## Nb₄Ru₂CN (P3̄m1)
PBEsol results
second-order elastic constant C33: 463.5 GPa
second-order elastic constant C44: 64.43 GPa
Hill-averaged Poisson ratio: 0.346
longitudinal acoustic velocity (polycrystalline average): 6.421 km s⁻¹
polycrystalline shear wave velocity: 3.112 km s⁻¹
θD from the mean sound velocity: 437.7 K

## Hf2ZrCN2 (P-3m1)
r²SCAN results
second-order elastic constant C33: 477.8 GPa
second-order elastic constant C44: 197.1 GPa
unscreened plasma energy averaged over polarisation directions: 7.390 eV
ωp (basal plane): 7.520 eV
c-axis unscreened plasma energy: 7.125 eV
direction-averaged ρλ: 8.915 10⁻¹⁶ Ω m²

## BAsO₄ (boron arsenate) (I4̄), in the BPO₄ lattice
PBEsol results
second-order elastic constant C33: 119.2 GPa
second-order elastic constant C44: 57.76 GPa
Hill-averaged Poisson ratio: 0.255
longitudinal acoustic velocity (polycrystalline average): 5.686 km s⁻¹
polycrystalline shear wave velocity: 3.263 km s⁻¹
θD from the mean sound velocity: 490.4 K

## CaZnSbF (P4/nmm)
LDA results
second-order elastic constant C33: 82.61 GPa
second-order elastic constant C44: 2.39 GPa
Hill-averaged Poisson ratio: 0.408
longitudinal acoustic velocity (polycrystalline average): 3.778 km s⁻¹
polycrystalline shear wave velocity: 1.488 km s⁻¹
θD from the mean sound velocity: 189.7 K

## ordered Sc₀.₅Al₀.₅N (P3m1)
PBEsol results
second-order elastic constant C33: 172.8 GPa
second-order elastic constant C44: 74.20 GPa
Hill-averaged Poisson ratio: 0.330
longitudinal acoustic velocity (polycrystalline average): 8.503 km s⁻¹
polycrystalline shear wave velocity: 4.287 km s⁻¹
θD from the mean sound velocity: 621.3 K

## InGaAlN₃ (P3m1), -2.4% (0001) biaxial strain
PBEsol results
second-order elastic constant C33: 404.7 GPa
second-order elastic constant C44: 61.27 GPa
strain energy per atom: 17.60 meV atom⁻¹
mean in-plane stress σ∥ (positive = tensile): -9.480 GPa
Hill-averaged Poisson ratio: 0.315
longitudinal acoustic velocity (polycrystalline average): 7.185 km s⁻¹

## NaInO2 (R-3m), +2.4% biaxial strain in the (0001) plane
PBEsol results
second-order elastic constant C33: 126.7 GPa
second-order elastic constant C44: 42.69 GPa
strain energy per atom: 11.04 meV atom⁻¹
mean in-plane stress σ∥ (positive = tensile): 6.041 GPa
Hill-averaged Poisson ratio: 0.240
longitudinal acoustic velocity (polycrystalline average): 5.342 km s⁻¹

## TaZr₂TiN₄ (P4/mmm)
r²SCAN results
second-order elastic constant C33: 588.4 GPa
second-order elastic constant C44: 133.6 GPa
Hill-averaged Poisson ratio: 0.259
longitudinal acoustic velocity (polycrystalline average): 7.647 km s⁻¹
polycrystalline shear wave velocity: 4.361 km s⁻¹
θD from the mean sound velocity: 646.9 K

## PbSb2O6-type strontium metaantimonate (P3̄1m)
PBEsol results
second-order elastic constant C33: 102.8 GPa
second-order elastic constant C44: 40.83 GPa
Hill-averaged Poisson ratio: 0.291
longitudinal acoustic velocity (polycrystalline average): 5.470 km s⁻¹
polycrystalline shear wave velocity: 2.970 km s⁻¹
θD from the mean sound velocity: 403.9 K

## Co₂ZrSi₂ (I4/mmm), at a pressure of 15 GPa
PBEsol results
second-order elastic constant C33: 441.0 GPa
second-order elastic constant C44: 151.0 GPa
Hill-averaged Poisson ratio: 0.273
longitudinal acoustic velocity (polycrystalline average): 7.949 km s⁻¹
polycrystalline shear wave velocity: 4.444 km s⁻¹
θD from the mean sound velocity: 637.7 K

## ordered Mg₀.₅Cd₀.₅Te (P3m1)
PBEsol results
second-order elastic constant C33: 62.84 GPa
second-order elastic constant C44: 10.49 GPa
Hill-averaged Poisson ratio: 0.357
longitudinal acoustic velocity (polycrystalline average): 3.386 km s⁻¹
polycrystalline shear wave velocity: 1.599 km s⁻¹
θD from the mean sound velocity: 165.6 K

## Zr₂NbCN₂ (P3m1)
r²SCAN results
second-order elastic constant C33: 459.1 GPa
second-order elastic constant C44: 195.0 GPa
Hill-averaged Poisson ratio: 0.235
longitudinal acoustic velocity (polycrystalline average): 8.219 km s⁻¹
polycrystalline shear wave velocity: 4.839 km s⁻¹
θD from the mean sound velocity: 700.1 K

## HfTi₂C₃ (I4/mmm)
r²SCAN results
second-order elastic constant C33: 523.0 GPa
second-order elastic constant C44: 180.4 GPa
unscreened plasma energy averaged over polarisation directions: 3.229 eV
ωp (basal plane): 3.080 eV
c-axis unscreened plasma energy: 3.508 eV
direction-averaged ρλ: 28.65 10⁻¹⁶ Ω m²

## wurtzite zinc sulfide (P6₃mc), at a pressure of 16 GPa
PBEsol results
second-order elastic constant C33: 224.5 GPa
second-order elastic constant C44: 21.64 GPa
Hill-averaged Poisson ratio: 0.411
longitudinal acoustic velocity (polycrystalline average): 6.094 km s⁻¹
polycrystalline shear wave velocity: 2.367 km s⁻¹
θD from the mean sound velocity: 313.3 K
experimental value: ZnS (P63mc) at ambient pressure: C33 138 GPa (single crystal, ultrasonic), C44 28.6 GPa, Poisson's ratio 0.31 (single crystal); ZnS (phase not stated) at ambient pressure: Debye temperature 306 K (298 K, from elastic constants, from room-temperature elastic constants); ZnS (sphalerite, F-43m) at ambient pressure: longitudinal speed of sound 5.38 km/s (isotropic polycrystal average), transverse speed of sound 2.56 km/s

## AlBP2 (P3m1)
PBEsol results
second-order elastic constant C33: 303.3 GPa
second-order elastic constant C44: 54.85 GPa
Hill-averaged Poisson ratio: 0.228
empirical Vickers hardness estimate: 10.88 GPa
longitudinal acoustic velocity (polycrystalline average): 8.820 km s⁻¹
polycrystalline shear wave velocity: 5.235 km s⁻¹

## ordered Hf₀.₇₅Ti₀.₂₅B₂ (P6/mmm)
LDA results
second-order elastic constant C33: 489.2 GPa
second-order elastic constant C44: 282.6 GPa
highest Γ-point phonon frequency of the simulation cell: 881.6 1/cm
energy of mixing ΔE_mix (reference states: TiB₂ and HfB₂, both in space group P6/mmm): 19.09 meV atom⁻¹
Hill-averaged Poisson ratio: 0.136
longitudinal acoustic velocity (polycrystalline average): 7.923 km s⁻¹

## ordered Sc₀.₅In₀.₅N (P3m1)
PBE results
second-order elastic constant C33: 163.0 GPa
second-order elastic constant C44: 47.74 GPa
Hill-averaged Poisson ratio: 0.335
longitudinal acoustic velocity (polycrystalline average): 6.175 km s⁻¹
polycrystalline shear wave velocity: 3.073 km s⁻¹
θD from the mean sound velocity: 414.5 K

## 2H-SiC (P63mc), at 6 GPa
PBEsol results
second-order elastic constant C33: 580.0 GPa
second-order elastic constant C44: 152.0 GPa
Hill-averaged Poisson ratio: 0.195
longitudinal acoustic velocity (polycrystalline average): 12.27 km s⁻¹
polycrystalline shear wave velocity: 7.555 km s⁻¹
θD from the mean sound velocity: 1149 K
experimental value: SiC (3C, F-43m) at ambient pressure: Debye temperature 1200 K (quoted as acoustic-phonon Debye temperature, approximate); SiC (phase not stated) at ambient pressure: Poisson's ratio 0.19 (298 K), longitudinal speed of sound 12099 m/s (ceramic), transverse speed of sound 7.6 km/s (macroscopically isotropic)

## Pt₃Ga (I4/mcm)
PBEsol results
second-order elastic constant C33: 320.6 GPa
second-order elastic constant C44: 94.81 GPa
Hill-averaged Poisson ratio: 0.365
longitudinal acoustic velocity (polycrystalline average): 4.319 km s⁻¹
polycrystalline shear wave velocity: 1.992 km s⁻¹
θD from the mean sound velocity: 272.5 K

## Zn2STe (P-4m2)
PBEsol results
second-order elastic constant C33: 84.32 GPa
second-order elastic constant C44: 36.08 GPa
Hill-averaged Poisson ratio: 0.307
longitudinal acoustic velocity (polycrystalline average): 4.388 km s⁻¹
polycrystalline shear wave velocity: 2.318 km s⁻¹
θD from the mean sound velocity: 269.9 K

## LaI₃ (lanthanum iodide) (P6₃/m)
PBE results
second-order elastic constant C33: 40.24 GPa
second-order elastic constant C44: 17.75 GPa
Hill-averaged Poisson ratio: 0.281
longitudinal acoustic velocity (polycrystalline average): 2.119 km s⁻¹
polycrystalline shear wave velocity: 1.170 km s⁻¹
θD from the mean sound velocity: 112.2 K

## Ti2HfCN2 (I4/mmm)
r²SCAN results
second-order elastic constant C33: 619.3 GPa
second-order elastic constant C44: 188.0 GPa
unscreened plasma energy averaged over polarisation directions: 6.238 eV
ωp (basal plane): 6.036 eV
c-axis unscreened plasma energy: 6.624 eV
direction-averaged ρλ: 8.500 10⁻¹⁶ Ω m²

## CsO₃Cl (R3m)
PBEsol results
second-order elastic constant C33: 16.71 GPa
second-order elastic constant C44: 8.45 GPa
Hill-averaged Poisson ratio: 0.271
longitudinal acoustic velocity (polycrystalline average): 2.689 km s⁻¹
polycrystalline shear wave velocity: 1.507 km s⁻¹
θD from the mean sound velocity: 185.9 K

## Nb₃Al₅ (P4/mmm)
PBEsol results
second-order elastic constant C33: 198.6 GPa
second-order elastic constant C44: 100.6 GPa
Hill-averaged Poisson ratio: 0.310